## Pb6C5Ge (P3m1)
rev-vdW-DF2 results
E_f: 1.3 eV per atom

## CsMgBiH6 (cesium magnesium bismuth hydride) (P3m1)
SevenNet-0 (machine-learned potential) results
E_f: 0.1 eV per atom

## ordered Hf0.5Ti0.5O2 (P21/m)
DFT-r2SCAN results
E_f: -3.5 eV per atom
observed: HfTiO4 (orthorhombic alpha-PbO2 type, disordered, Pbcn): formation enthalpy -2034 kJ/mol (powder, 298 K, oxide-melt solution calorimetry with tabulated oxide enthalpies)

## Cd2AsF (P-6m2)
DFT-PBE results
E_f: -0.8 eV per atom

## ErGdV2Mn2 intermetallic (C2/m)
PBE+U results
E_f: 0.1 eV per atom

## Pt3PdSiGe3 (Pm)
DFT-r2SCAN results
E_f: -0.5 eV per atom

## CoPdGe2 (P21)
DFT-PBE results
remark: doubtful: it includes the strain energy of another functional's geometry
E_f: -0.2 eV per atom

## Au2Cl3 (gold chloride) (R-3c)
DFT (LDA) results
E_f: -0.2 eV per atom

## Lu3TaO7 (lutetium tantalum oxide) (C2221)
r²SCAN+rVV10 results
remark: doubtful: it includes the strain energy of another functional's geometry
E_f: -3.8 eV per atom

## SrAl2ZrO6 (strontium aluminum zirconium oxide) (P4/mmm)
DFT-PBEsol results
remark: doubtful: it includes the strain energy of another functional's geometry
E_f: -3.0 eV per atom

## Rb2V6O13 (rubidium vanadium oxide) (C2/m)
PBE+U results
E_f: -2.4 eV per atom

## Gd3Zn2Si3 (Cmcm)
PBE+U results
E_f: -0.6 eV per atom